First-principles data

* Ge2SnMgO4 (space group P4mm), at 1.5 GPa: GLLB-SC calculated band gap Eg 2.75 eV
* Ag2Mg2CO (space group R3m, rhombohedral): DFT-PBEsol calculated density 5.449 g/cm³, nearest-neighbor distance averaged over all atoms 2.218 Å, length of lattice vector a 3.209 Å, c lattice constant 29.96 Å, average first-shell bond length around the Ag site 2.819 Å
* GaAs (gallium monoarsenide): DFT-PBE volume 24.2 A^3/atom; vs measured: volume = 22.59 Å³/atom (diffraction)
* α-MoB2 (space group P6/mmm): SCAN volume 8.7 A^3/atom; vs measured: volume = 8.36 Å³/atom (diffraction)
* InS, sheet: HSE06@PBE E_vac − E_CBM 4.44 eV
* Mo4Fe2B (space group Fd-3m, cubic): DFT-PBE volume 13.3 A^3/atom
* Fe3Mn5Pt8 (space group Amm2, orthorhombic): DFT-PBEsol (remark: not the ground state) calculated density 14.89 g/cm³, nearest-neighbor distance averaged over all atoms 2.665 Å, length of lattice vector a 2.769 Å, lattice parameter b 5.554 Å, c lattice constant 29.05 Å, average distance from the Mn site to its 12 nearest neighbors 2.712 Å
* HfZrO4 (space group P-4m2), +3% uniaxial strain along [001], other dimensions held: GW (G₀W₀@LDA) calculated minimum vertical band gap 6.177 eV
* Co3NiSi8 (space group C2/m, monoclinic): DFT-PBE D(E) averaged from about 0.4 eV below to about 0.4 eV above EF 0.282 states/eV per atom
* ScInGa2O6 (space group R3, rhombohedral): DFT-PBEsol (remark: doubtful: it includes the strain energy of another functional's geometry) formation energy per atom -2.23 eV/atom
* CrFeBr6, nanosheet: DFT-PBEsol (remark: not the ground state) E_vac − E_CBM 6.13 eV
* La2TiMnO7 (space group Cmc21, orthorhombic): DFT-r2SCAN magnetic moment per atom 0.27 μB per atom
* Ir2TlSi2 (space group P-3m1): optB86b-vdW calculated band gap Eg 0.00 eV
* ordered CoGe0.4Si0.6 (space group P4/mmm, tetragonal): DFT-PBE magnetic moment per atom 0.27 μB per atom
* La5Pb3 (space group P63/mcm, hexagonal): PBE+D3(BJ) volume 34.5 A^3/atom
* WS2 (tungsten(IV) sulfide), nanosheet: DFT-PBE (remark: without LO-TO splitting) highest optical phonon frequency at Γ 423 cm⁻¹
* CdMn3Se4 (space group P3m1, trigonal), biaxial ε∥ = +0.8%, (0001) plane: DFT-PBE out-of-plane strain ε⊥ for the (0001) orientation -0.834 %
* Hg3S2Te (space group P3m1, trigonal): DFT-r2SCAN bulk modulus 49 GPa
* K3B2V3O12 (space group P-62m, hexagonal): PBE+U magnetic moment per atom 0.00 μB per atom
* ZnSe (zinc monoselenide), biaxial ε∥ = +2%, (001) plane: RPBE+D3 volume 23.1 A^3/atom; vs measured: unstrained ZnSe (F-43m): volume = 22.76 Å³/atom (diffraction)
* Ta3WNbC5 (space group Imm2, orthorhombic): PET-MAD-S 1.6 (machine-learned potential) lowest zone-center optical phonon frequency (negative if imaginary) -63.38 cm⁻¹
* Sr2SeSO2 (space group Cc, monoclinic), biaxial ε∥ = +2%, (001) plane: DFT-PBEsol length of lattice vector a 15.38 Å, lattice parameter b 8.424 Å, c lattice constant 9.671 Å, calculated density 4.122 g/cm³, nearest-neighbor distance averaged over all atoms 2.024 Å, shortest S–neighbor distance in the first coordination shell 1.707 Å
* α-trigermanium tetranitride: DFT-PBE length of lattice vector a 8.297 Å, c lattice constant 6.001 Å, calculated density 5.085 g/cm³, nearest-neighbor distance averaged over all atoms 1.850 Å; vs measured: a = 8.202, c = 5.941 Å (α), density = 5.25 g/cm³ (α)
* Al2PAs (space group P-4m2), -1% uniaxial strain along [110]: MACE-MPA-0 (machine-learned potential) volume 21.9 A^3/atom
* ordered IrSi0.25Ge0.75 (space group R3, rhombohedral): DFT-r2SCAN volume 14.2 A^3/atom
* Ge2Si (space group I-4m2), -2% biaxial strain in the (110) plane: DFT-PBEsol E(ε) − E(0) 8.256 meV per atom, average in-plane stress (σxx + σyy)/2 (tensile > 0) -3.060 GPa
* NaBiS2 (sodium bismuth disulfide) (space group I41/amd, tetragonal): HSE06+D3(BJ) calculated band gap Eg 1.22 eV; vs measured: NaBiS2 (alloy, Fm-3m): band gap = 1.4 eV (nanostructure, optical absorption)
* CoCu4 (space group P-1, triclinic): PET-OMat-S (machine-learned potential) G_VRH 56.70 GPa, E_VRH 151.1 GPa, Poisson's ratio (Hill) 0.332, aggregate compressional wave velocity VP 5.019 km/s, polycrystalline shear wave velocity 2.517 km/s, Debye temperature derived from elastic moduli 371.1 K
* TiCrN2 (space group P4/mmm, tetragonal): MACE-MPA-0 (machine-learned potential) G_VRH 87.05 GPa, E_VRH 229.4 GPa, elastic modulus C11 298.7 GPa, elastic modulus C12 174.0 GPa, elastic modulus C13 123.8 GPa, elastic modulus C33 460.2 GPa
* Li3Sb (trilithium antimonide) (space group Fm-3m, cubic): DFT-PBEsol lowest zone-center optical phonon frequency (negative if imaginary) 179.3 cm⁻¹
* Li2Sn2C3 (space group R3m, rhombohedral): r2SCAN+rVV10 D(E) averaged from about 0.2 eV below to about 0.2 eV above EF 0.302 states/eV per atom
* MgCo2O4 (magnesium cobaltite) (space group Pmmn, orthorhombic), biaxial ε∥ = -3.6%, (100) plane: DFT-r2SCAN (remark: doubtful) hole effective mass (harmonic mean over directions) 3.169 m_0